First-principles data

crystal; space group; system; functional; theoretical electronic band gap [eV]; experiment
HgCu₂SiTe₂S₂; C2; -; GW (G0W0@r2SCAN); 1.0; -
lanthanum copper oxysulfide; P4/nmm; r²SCAN-relaxed geometry; G0W0@r2SCAN, plus r2SCAN's shift by spin-orbit coupling; 3.1; band gap = 3.1 eV (ZrCuSiAs type)
Pu₂PaNa₃S₆; C2/m; -; HSE06 hybrid DFT; 0.4; -
AgNbO₇Se₂; Cmcm; -; GW (G0W0@r2SCAN); 3.7; band gap = 3.12 eV (powder, 295 K, diffuse reflectance)
CsTeF6; R-3m; -; HSE06 hybrid DFT; 1.6; -
silver selenate; Fddd; -; GW (G0W0@r2SCAN); 3.0; -
chalcostibite copper antimony disulfide; -; geometry: r2SCAN-rVV10; G0W0@r2SCAN; 1.6; band gap = 1.5 eV (approximate)
Ag2WO4; Pnn2; on the r2SCAN structure; evGW0; 3.5; optical gap = 3.22 eV (at an unstated temperature, on a commercial sample)
SnSb₃P₄O₁₆; Pm; -; HSE06 hybrid DFT; 1.9; -
RbLi4Cu3Cl12; Im-3; -; HSE06 hybrid DFT; 0.4; -
cobalt diarsenide; P2₁/c; -; GW (G0W0@HSE06); 0.4; band gap = 0.35 eV (thermal gap, approximate)
tin niobate; C2/c; -; MS2; 1.8; optical gap = 2.33 eV (roughly, with about 2.45 eV in most powders from a flux, at an unstated temperature, by diffuse reflectance)